DFT results

* Pt2Ti2GeSi (space group R3m), -2.25% [0001] uniaxial strain: DFT-r2SCAN lattice parameter a 4.203 Å, c-axis lattice parameter 20.03 Å, crystallographic density Dx 9.536 g/cc, average distance from each atom to its closest neighbor 2.512 Å, shortest Si nearest-neighbour distance 2.486 Å, maximum first-shell bond length around silicon 2.549 Å
* cesium dichlorobromide (CsBrCl2) (space group R-3m): DFT-r2SCAN lattice parameter a 6.257 Å, c-axis lattice parameter 11.89 Å, crystallographic density Dx 3.506 g/cc, average distance from each atom to its closest neighbor 2.692 Å
* TlCsO2 (space group R-3m), under biaxial strain of -0.75% in the (0001) plane: DFT-r2SCAN lattice parameter a 3.525 Å, c-axis lattice parameter 20.21 Å, crystallographic density Dx 8.461 g/cc, average distance from each atom to its closest neighbor 2.507 Å, shortest Tl nearest-neighbour distance 2.342 Å, maximum first-shell bond length around thallium 2.342 Å [experiment: unstrained TlCsO2 (α-NaFeO2 type, R-3m): a = 3.39, c = 20.8 Å]
* cadmium sulfide (CdS) (space group P6_3mc), at 3 GPa: DFT-PBEsol lattice parameter a 4.059 Å, c-axis lattice parameter 53.00 Å, crystallographic density Dx 5.075 g/cc, average distance from each atom to its closest neighbor 2.485 Å, shortest S nearest-neighbour distance 2.485 Å, maximum first-shell bond length around sulfur 2.486 Å [experiment: CdS (greenockite, P63mc) at ambient pressure: density 4.819 g/cm³]
* ScAuTe2 (space group R-3m): DFT-HSE06 lattice parameter a 4.290 Å, c-axis lattice parameter 24.80 Å, crystallographic density Dx 6.268 g/cc, average distance from each atom to its closest neighbor 2.659 Å
* chalcopyrite magnesium germanium phosphide, +2.4% [001] uniaxial strain: DFT-r2SCAN lattice parameter a 5.717 Å, c-axis lattice parameter 10.87 Å, crystallographic density Dx 2.970 g/cc, average distance from each atom to its closest neighbor 2.390 Å, shortest Mg nearest-neighbour distance 2.539 Å, maximum first-shell bond length around magnesium 2.539 Å [experiment: unstrained MgGeP2 (sphalerite, F-43m): density 2.92 g/cm³ (298 K, X-ray)]
* bromine pentafluoride (BrF5) (space group Cmc2_1), at 4.5 GPa: r²SCAN+D3(BJ) lattice parameter a 5.962 Å, b lattice parameter 6.684 Å, c-axis lattice parameter 7.499 Å, crystallographic density Dx 3.888 g/cc, average distance from each atom to its closest neighbor 1.763 Å, shortest F nearest-neighbour distance 1.709 Å [experiment: BrF5 (Cmc21) at ambient pressure: density 3.09 g/cm³ (212 K)]
* SnBr2I2 (space group C2/c), at 4.5 GPa: r²SCAN+D3(BJ) lattice parameter a 12.43 Å, b lattice parameter 5.427 Å, c-axis lattice parameter 10.61 Å, crystallographic density Dx 5.521 g/cc, average distance from each atom to its closest neighbor 2.534 Å, shortest Br nearest-neighbour distance 2.462 Å [experiment: SnBr2I2 (phase not stated) at ambient pressure: density 3.631 g/cm³ (288 K)]
* Pt2PdB (space group Imma): DFT-r2SCAN lattice parameter a 5.536 Å, b lattice parameter 7.662 Å, c-axis lattice parameter 5.106 Å, crystallographic density Dx 15.56 g/cc, average distance from each atom to its closest neighbor 2.084 Å
* wurtzite GaAs (space group P63mc): DFT-r2SCAN lattice parameter a 3.993 Å, c-axis lattice parameter 6.589 Å, crystallographic density Dx 5.279 g/cc, average distance from each atom to its closest neighbor 2.451 Å, shortest As nearest-neighbour distance 2.451 Å, maximum first-shell bond length around arsenic 2.463 Å [experiment: a = 3.989, c = 6.564 Å (powder); GaAs (F-43m): density 5.34 g/cm³ (single crystal)]
* CaCl2 (space group Fm-3m): DFT-r2SCAN lattice parameter a 6.702 Å, crystallographic density Dx 2.449 g/cc, average distance from each atom to its closest neighbor 2.902 Å, mean Ca–neighbor distance (8 nearest neighbors) 2.902 Å [experiment: CaCl2 (Pnnm): density 2.15 g/cm³ (given as specific gravity)]
* Ga3NP2 (space group Imm2), -0.8% biaxial strain in the (001) plane: DFT-PBEsol lattice parameter a 3.596 Å, b lattice parameter 10.85 Å, c-axis lattice parameter 5.125 Å, crystallographic density Dx 4.738 g/cc, average distance from each atom to its closest neighbor 2.093 Å, shortest Ga nearest-neighbour distance 1.956 Å